{"formula": "β-Mg2P2O7", "sg": "C2/m", "case": "temperature: 300", "xc": "self-consistent phonons (a learned potential corrected by PBEsol, on DFT's structure as the potential relaxed it when warm)", "lowest static phonon frequency in the superlattice at 300 K (SCPH, PBEsol-corrected potential) [cm-1]": 25, "static ω_min of the cell-doubling modes (SCPH, 300 K, PBEsol-corrected potential) [cm-1]": 30, "static SCPH frequency of the lowest Γ-point optical mode at 300 K with a PBEsol-corrected potential [cm-1]": 75, "static frequency of the lowest zone-centre optic mode, provided it is polar, at 300 K from SCPH using a potential corrected to PBEsol [cm-1]": 75, "anharmonicity score σ^A with nuclear quantum effects at T = 300 K from SCPH using an ML potential corrected to PBEsol": 0.22, "average atomic volume at 300 K calculated within SCPH on a PBEsol-corrected potential [A^3/atom]": 10.85, "measured": "volume 10.69 Å³/atom (diffraction)"}
{"formula": "Cl6GaRb2Sc", "sg": "Fm-3m", "case": "temperature: 300", "xc": "self-consistent phonons (a learned potential corrected by PBEsol, on DFT's structure as the potential relaxed it when warm)", "lowest static phonon frequency in the superlattice at 300 K (SCPH, PBEsol-corrected potential) [cm-1]": -26, "static ω_min of the cell-doubling modes (SCPH, 300 K, PBEsol-corrected potential) [cm-1]": -26, "static SCPH frequency of the lowest Γ-point optical mode at 300 K with a PBEsol-corrected potential [cm-1]": -26, "σ^A (300 K, SCPH, PBEsol-corrected MLIP)": 0.50, "average atomic volume at 300 K calculated within SCPH on a PBEsol-corrected potential [A^3/atom]": 30.09}